When Hg3Cd3S5Se [P3m1, trigonal] is calculated with vdW-DF3-opt2 (remark: doubtful: it includes the strain energy of another functional's geometry), the energy of formation is -0.43 eV per atom.
We ran SCAN+rVV10 on ordered Mg0.2Cd0.8S0.2Se0.8 [Imm2, orthorhombic] and found that its energy of formation is -0.85 eV per atom.
When ordered Sn0.4Si0.6 [R-3m, rhombohedral] is calculated with LDA, the energy of formation is 0.13 eV per atom.
We ran PET-OMat-S (machine-learned potential) on TaTi4VC3 [P3m1, trigonal] and found that its energy of formation is -0.60 eV per atom.
We ran HSE06 on Ti2PtPdGa2 [P-6m2, hexagonal] and found that its energy of formation is -0.85 eV per atom.
When KYLuF7 [Amm2, orthorhombic] is calculated with PET-MAD-S 1.6+D3(BJ) (machine-learned potential), the energy of formation is -4.19 eV per atom.
When Ba3Y4O9 [R3, rhombohedral] is calculated with r2SCAN, the energy of formation is -3.48 eV per atom.
We ran SevenNet-0 (machine-learned potential) on ZrNiCuSi2 [I-4m2, tetragonal] and found that its energy of formation is -0.67 eV per atom.
When ordered In0.25Ga0.75As0.5Sb0.25P0.25 [Pm, monoclinic] is calculated with SCAN (remark: doubtful: it includes the strain energy of another functional's geometry), the energy of formation is -0.26 eV per atom.
When Zr3MoCu2 [P4/mmm, tetragonal] is calculated with PBEsol, the energy of formation is -0.10 eV per atom.
We ran SevenNet-l3i5 (machine-learned potential) on Ti3NbMoAl3 [P4mm, tetragonal] (remark: doubtful: it relaxed to a cell whose proportions differ from the given one's by over 8%) and found that its energy of formation is -0.31 eV per atom.
We ran PBEsol on BaGaAs [P3m1] and found that its energy of formation is -0.75 eV per atom.
When InGa3PAs3 [Amm2] is calculated with HSE06 (remark: doubtful: it includes the strain energy of another functional's geometry), the energy of formation is -0.40 eV per atom.
When Ti2Sn [P63/mmc] is calculated with LDA, the energy of formation is -0.42 eV per atom.
We ran vdW-DF3-opt2 on Cu4Pt [C2/m, monoclinic] (remark: doubtful: it includes the strain energy of another functional's geometry) and found that its energy of formation is -0.09 eV per atom.
When CuAu-ordered copper indium sulfide is calculated with LDA, the energy of formation is -0.60 eV per atom. As measured, CuInS2 (I-42d) has a formation enthalpy of -221.7 kJ/mol.